ordered As₂Te₁.₅S₁.₅ (Cm, no. 8), -1.2% biaxial strain in the (001) plane by HSE06+D3 (remark: doubtful) → harmonic mean of the directional hole effective masses 0.602 m0
CdPtF6 (P-31c), on the lattice of ZnPtF6 by hybrid DFT (HSE06) → calculated E_g 4.63 eV
Sr₃Sb₂O₈ (R-3m, no. 166) by DFT (PBEsol) (remark: doubtful) → harmonic mean of the directional hole effective masses 2.335 m0
W₂Ru₇Ni (P3m1, no. 156) by SevenNet-0 (machine-learned potential) → Voigt–Reuss–Hill shear modulus 29.97 GPa, VRH-averaged elastic modulus E 86.68 GPa, single-crystal elastic constant C11 328.9 GPa, single-crystal elastic constant C12 281.0 GPa, single-crystal elastic constant C13 227.2 GPa, single-crystal elastic constant C33 303.1 GPa
TaHgCu (P4/nmm) by DFT (r2SCAN) → density ρ 14.23 g/cm3, mean distance to the closest neighbouring atom 2.777 angstrom, a-axis length 2.863 angstrom, unit cell dimension c 12.67 angstrom, mean Hg-site bond distance (CN = 12) 3.028 angstrom
8H-SiC (P63mc) by PET-OMAD-S+D3(BJ) (machine-learned potential) → mean atomic volume 10.2 Å3/atom [experiment: volume 10.34 Å³/atom (8-layer polytype, diffraction)]
Be₂Zn₃S₅ (R3m, no. 160), +2.4% uniaxial strain along [0001] by PET-OMAD-S+D3(BJ) (machine-learned potential) → mean atomic volume 16.9 Å3/atom
Y₃Sc₃B₂N₈ (R3m, no. 160) by hybrid DFT (HSE06) → density ρ 5.080 g/cm3, mean distance to the closest neighbouring atom 2.192 angstrom, a-axis length 3.179 angstrom, unit cell dimension c 59.97 angstrom, mean B-site bond distance (CN = 6) 2.056 angstrom